crystal  space group  case  theory  remark  volume [Å³ per atom]  expt.
Zr5Ru3  P4/mmm  -1.5% uniaxial strain along [110]  CHGNet 0.3.0 (machine-learned potential)  -  19.3  -
PdRb<sub>2</sub>Se<sub>2</sub>  Immm  -  r²SCAN  -  29.6  -
RuO2  Pa-3  -  SCAN  -  9.4  RuO2 (P42/mnm): volume = 10.45 Å³/atom (diffraction)
Ca<sub>2</sub>RbCl<sub>5</sub>  Immm  at 3 GPa  SCAN+rVV10  -  24.4  -
YSc2InN  P4/mmm  -  LDA  -  18.2  -
Y3Ag2AuCu3In3  Imm2  -  HSE12s  -  20.0  -
Ga3AlN3As  Pm  -1.2% biaxial strain in the (001) plane  SevenNet-0 (machine-learned potential)  doubtful: it relaxed to a cell whose proportions differ from the given one's by over 8%  14.2  -
CuTa<sub>2</sub>  P2<sub>1</sub>/m  -  r²SCAN  -  15.9  -
YLu2F3Br6  C2/m  -0.5% uniaxial strain along [001]  rVV10  -  27.7  -
Ti2Pt2Ni2InAl  P-4m2  +1% uniaxial strain along [001]  HSE06  -  14.6  -
Zn<sub>6</sub>HfMg  P4/mmm  -  MS-B86bl  -  16.1  -
Sb<sub>3</sub>Al<sub>2</sub>P<sub>3</sub>As<sub>2</sub>  Imm2  -  N12  -  25.1  -
As2Al2N3P  Pmm2  -  r²SCAN  -  14.2  -
ZnPtMg  Pm  -  PET-MAD-S 1.6 (machine-learned potential)  -  15.3  -
SnCu  P2<sub>1</sub>/m  -  LDA  -  17.4  SnCu (P63/mmc): volume = 19.33 Å³/atom (diffraction)
BiSn<sub>2</sub>Au<sub>6</sub>Sb<sub>3</sub>  Amm2  -  r²SCAN  -  23.6  -
ZnZr<sub>3</sub>  I4/mmm  -  LDA  -  19.1  -
Zn<sub>2</sub>AgAu<sub>2</sub>Ca  P-3m1  -  r2SCAN+SOC  -  19.0  -
2H-germanium  -  +2% uniaxial strain along [1-100]  optB88-vdW  -  24.6  unstrained Ge (Fd-3m): volume = 22.64 Å³/atom (298 K, diffraction)
Mg<sub>2</sub>BaSeS<sub>2</sub>  Immm  -3% uniaxial strain along [001]  r²SCAN  -  23.8  -
Ga<sub>5</sub>N<sub>2</sub>PAs<sub>2</sub>  R3m  -  LDA  -  17.0  -
Rb2PtH4  I4/mmm  -  r²SCAN  -  20.8  -
SiSn  Pmma  +2.4% biaxial strain in the (001) plane  vdW-DF-C09  -  27.9  -
CaBa<sub>3</sub>Se<sub>4</sub>  Pm-3m  -  OFR2  -  33.1  -